## Bi4GeTe7 in P-3m1
r2SCAN+rVV10 results
remark: without spin-orbit coupling
calculated electronic band gap: 0.79 eV
experiment: band gap 0.17 eV (layered, alternating Bi2Te3 quintuple and GeBi2Te4 septuple layers, PbBi4Te7 type, single crystal, 23 K, ARPES)